First-principles data

cubic Ga₂CdS₄ [Fd3̄m] by GGA-PBEsol => ρ 4.533 g/cm3, mean nearest-neighbour distance 2.464 angstrom, lattice parameter along the a axis 10.37 angstrom, mean distance d_avg of the 6 nearest atoms from the Ga site 2.461 angstrom [experimental value: Ga2CdS4 (defect chalcopyrite, I-4): density 4.03 g/cm³]
cubic Bi [Fm3̄m] by GGA-PBE (remark: doubtful) => ρ 10.94 g/cm3 [experimental value: Bi (native bismuth, R-3m): density 9.8 g/cm³]
orthorhombic Al₂In₅SbAs₆ [Imm2] by GGA-PBEsol => ρ 5.193 g/cm3, mean nearest-neighbour distance 2.593 angstrom, lattice parameter along the a axis 4.267 angstrom, unit-cell parameter b 4.268 angstrom, length of lattice vector c 42.12 angstrom, mean distance d_avg of the 4 nearest atoms from the Sb site 2.761 angstrom
BaVS3 [P63/mmc] by GGA-PBEsol => ρ 4.515 g/cm3, mean nearest-neighbour distance 2.539 angstrom, lattice parameter along the a axis 6.585 angstrom, length of lattice vector c 5.572 angstrom, mean distance d_avg of the 6 nearest atoms from the V site 2.351 angstrom [experimental value: density 4.28 g/cm³ (hexagonal, X-ray diffraction), a = 6.713, c = 5.615 Å (hexagonal, 300 K, synchrotron powder XRD)]
cubic HfRb₄Se₄ [P4̄3m] by GGA-PBEsol => ρ 4.207 g/cm3, mean nearest-neighbour distance 2.930 angstrom, lattice parameter along the a axis 6.911 angstrom, mean distance d_avg of the 4 nearest atoms from the Hf site 2.505 angstrom
Cd6S5Se [P3m1] by GGA-PBE => ρ 4.777 g/cm3, mean nearest-neighbour distance 2.570 angstrom, lattice parameter along the a axis 4.215 angstrom, length of lattice vector c 20.65 angstrom, mean distance d_avg of the 4 nearest atoms from the Cd site 2.582 angstrom
Mo2Se3Te [P-6m2], P3m1 order with 15% unlike pairs by PBE+D3(BJ) => ρ 7.445 g/cm3, mean nearest-neighbour distance 2.560 angstrom, lattice parameter along the a axis 3.327 angstrom, length of lattice vector c 25.89 angstrom
tetragonal HfSe₂ [P4₂/nmc] by GGA-PBE => ρ 7.795 g/cm3, mean nearest-neighbour distance 2.671 angstrom, lattice parameter along the a axis 4.608 angstrom, length of lattice vector c 6.751 angstrom, mean distance d_avg of the 2 nearest atoms from the Se site 2.671 angstrom [experimental value: HfSe2 (P-3m1): density 7.46 g/cm³]
cubic CaBa₃Cl₈ [Pm3̄m] by GGA-PBE => ρ 3.223 g/cm3, mean nearest-neighbour distance 3.052 angstrom, lattice parameter along the a axis 7.237 angstrom, mean distance d_avg of the 10 nearest atoms from the Cl site 3.425 angstrom
tetragonal NiPtMn₂ [P4/mmm] by GGA-PBEsol (remark: not the ground state) => ρ 11.55 g/cm3, mean nearest-neighbour distance 2.601 angstrom, lattice parameter along the a axis 3.893 angstrom, length of lattice vector c 3.448 angstrom, mean distance d_avg of the 12 nearest atoms from the Mn site 2.651 angstrom
trigonal YLaO₃ [P3̄m1] by GGA-PBEsol => ρ 6.271 g/cm3, mean nearest-neighbour distance 2.333 angstrom, lattice parameter along the a axis 3.776 angstrom, length of lattice vector c 11.83 angstrom, mean distance d_avg of the 4 nearest atoms from the Y site 2.245 angstrom
monoclinic HfSi₇C₈ [Pm] by r2SCAN meta-GGA => ρ 4.449 g/cm3, mean nearest-neighbour distance 1.896 angstrom, lattice parameter along the a axis 5.428 angstrom, unit-cell parameter b 3.131 angstrom, length of lattice vector c 10.35 angstrom, β (conventional cell) 90.06 deg